Formula & Symmetry & System & Method & Remark & Result & lab value \\
\hline
Cu3Au-type MnPt3 & - & spins ferromagnetic & DFT-PBEsol & - & ΔE_f -0.29 eV/atom & - \\
rhombohedral Br3Cl3Sc2 & R3 & - & PBE+D3(BJ) & - & ε(0) 7.5 & - \\
tetragonal Ca2O6ScTa & I4/m & - & DFT-PBE & - & average volume per atom 12.6 Å³ per atom & - \\
tetragonal BiKMg & P4/nmm & - & DFT-r2SCAN & without LO-TO splitting & maximum zone-center phonon frequency (no LO-TO splitting) 253 1/cm & - \\
cubic FH3Na4 & Pm-3m & -1% uniaxial strain along [110] & rev-vdW-DF2 & - & theoretical minimum vertical band gap 4.848 eV & - \\
fcc H3La & - & -1% uniaxial strain along [110] & MACE-MPA-0 (machine-learned potential) & - & lowest ω_opt(Γ) (< 0 if imaginary) 375.0 1/cm & - \\
orthorhombic MoN2W & Imm2 & -1% uniaxial strain along [100] & DFT-r2SCAN & - & energy relative to the unstrained structure 1.887 meV atom⁻¹; axial stress under uniaxial loading (tensile positive) -5.155 GPa & - \\
trigonal SSeW & P-3m1 & - & DFT (LDA) & - & theoretical band-gap energy 0.82 eV & SSeW (P3m1): optical gap 1.9 eV (film, 1 layer, 0 K, photoluminescence) \\
monoclinic GeRu2Si & P21 & -1.5% uniaxial strain along [010] & DFT-PBE & - & lowest ω_opt(Γ) (< 0 if imaginary) 130.9 1/cm & - \\
monoclinic BiGePd2 & Cm & at 5 GPa & RPBE & - & theoretical band-gap energy 0.00 eV & - \\
tetragonal LaO4Ta & P-4m2 & - & SevenNet-0 (machine-learned potential) & - & average volume per atom 12.5 Å³ per atom & LaO4Ta (Cmc21): volume 13.72 Å³/atom (diffraction) \\
monoclinic AsFe2Ga & P21 & - & MACE-MPA-0 (machine-learned potential) & - & shear modulus (VRH average) 58.42 GPa; E_Hill 149.8 GPa; Poisson's ratio (Voigt–Reuss–Hill average) 0.282; longitudinal wave speed c_L in a polycrystal 4.827 km s⁻¹; aggregate shear-wave velocity V_S 2.658 km s⁻¹; θ_D from the mean sound velocity 376.4 K & - \\